We ran revTPSS on RbLiBi2O6 (R32, #155) (remark: doubtful: it includes the strain energy of another functional's geometry) and found that its formation enthalpy is -1.1 eV per atom.

When SrPbZr2O6 (Pmm2, #25) (ε_biax = +0.8% in the (010) plane) is calculated with DFT (LDA) (remark: doubtful), the effective mass of electrons is 1.35 m_0.

We ran rev-vdW-DF2 on BaPbHf2O6 (P4/mmm) (remark: doubtful) and found that its hole effective mass (harmonic mean over directions) is 1.653 m_0.

When TaCu (P63/mmc, #194) is calculated with DFT (r2SCAN) (remark: doubtful: it includes the strain energy of another functional's geometry), the formation enthalpy is 0.6 eV per atom.

When Al6Se7 (P21/m, #11) (ε_biax = +2% in the (100) plane) is calculated with DFT-PBE, the elastic strain energy is 4.654 meV per atom and the mean in-plane stress σ∥ (positive = tensile) is 1.755 GPa.

When In4B3P7 (Cm, #8) is calculated with DFT-PBE, the mean bond length between the In site and its 4 nearest neighbours is 2.536 Å.

We ran DFT (r2SCAN) on a two-dimensional structure of HfSeO (biaxial in-plane strain ε = +2%) (remark: without LO-TO splitting) and found that its highest-frequency Γ mode without LO–TO splitting is 445 cm-1.

When Ti2ZrN3 (P2/m, #10) is calculated with DFT (r2SCAN), the volume is 10 A^3/atom.

When Sn2BiTaO6 (R-3) is calculated with DFT (r2SCAN), the theoretical density is 8.148 g/cm^3, the ⟨dNN⟩ is 2.103 Å, the unit-cell edge length a is 6.224 Å, the unit-cell parameter c is 13.18 Å and the mean bond length between the Sn site and its 6 nearest neighbours is 2.448 Å.

When MgSnO2 (P4mm, #99) is calculated with PBE+D3(BJ), the volume is 17 A^3/atom.

As measured, CaCN2 (R-3m) has a volume of 14.54 Å³/atom (diffraction). We ran MACE-MPA-0 (machine-learned potential) on CaCN2 (R-3m, #166) and found that its volume is 15 A^3/atom.

We ran DFT-PBEsol on Pt6AgIn (P4/mmm) (-2% biaxial strain in the (110) plane) and found that its volume is 15 A^3/atom.

Experiment gives Ru (A3, P63/mmc) a Debye temperature of 580 K. Experiment gives Ru (P63/mmc) a longitudinal speed of sound of 6.78 km/s (single crystal, 295 K) and a transverse speed of sound of 3668 m/s (polycrystal, 293 K). We ran MACE-MPA-0 (machine-learned potential) on fcc Ru and found that its longitudinal wave speed cL in a polycrystal is 7.131 km s⁻¹, its transverse elastic wave velocity in the polycrystal is 4.238 km s⁻¹ and its θD from the mean sound velocity is 579.1 K.

We ran PET-OMAD-S (machine-learned potential) on Tl6Sb5Bi (P-4m2) (remark: without LO-TO splitting) and found that its highest-frequency Γ mode without LO–TO splitting is 141 cm-1.

We ran PET-OMat-S (machine-learned potential) on FePtNi4 (P3m1, #156) and found that its volume is 12 A^3/atom.

Experimentally, NaScSe2O6 (Pnma) has a volume of 14.24 Å³/atom (298 K, diffraction). We ran DFT (r2SCAN) on NaScSe2O6 (Pnma) and found that its volume is 14 A^3/atom.

We ran hybrid DFT (HSE06) on Sr2HfFeO6 (Fm-3m, #225) and found that its calculated electronic band gap is 0.0 eV.

When Hf2ZrTiN4 (Pmm2) (-1% biaxial strain in the (001) plane) is calculated with PET-MAD-S 1.6 (machine-learned potential), the elastic strain energy is 3.222 meV per atom and the mean in-plane stress σ∥ (positive = tensile) is -4.627 GPa.

When HfSnGe2O8 (I-4) (+1.6% uniaxial strain along [001]) is calculated with DFT-PBEsol, the effective mass of electrons is 0.28 m_0.

As measured, AlN (P63mc) has a band gap of 6.2 eV (wurtzite, 300 K, direct). We ran revPBE on wurtzite AlN (P63mc) and found that its calculated electronic band gap is 4.0 eV.

When Cs2NaBiF6 (P4/mmm, #123) is calculated with DFT-PBEsol, the effective mass of electrons is 0.52 m_0.

When Mg3Cd (Pm-3m) (+2.4% uniaxial strain along [001]) is calculated with RPBE (remark: without LO-TO splitting), the highest-frequency Γ mode without LO–TO splitting is 243 cm-1.

When α-Si3N4 (ε_biax = +0.5% in the (11-20) plane) is calculated with DFT-PBEsol (remark: doubtful), the hole effective mass (harmonic mean over directions) is 1.389 m_0.

When NaCl-type CsH is calculated with PET-OMAD-S (machine-learned potential), the Hill-averaged shear modulus GH is 6.62 GPa, the Young's modulus (Voigt–Reuss–Hill average) is 16.06 GPa, the second-order elastic constant C11 is 24.29 GPa, the second-order elastic constant C12 is 1.84 GPa, the second-order elastic constant C44 is 4.58 GPa and the Poisson's ratio νH in the Hill approximation is 0.213.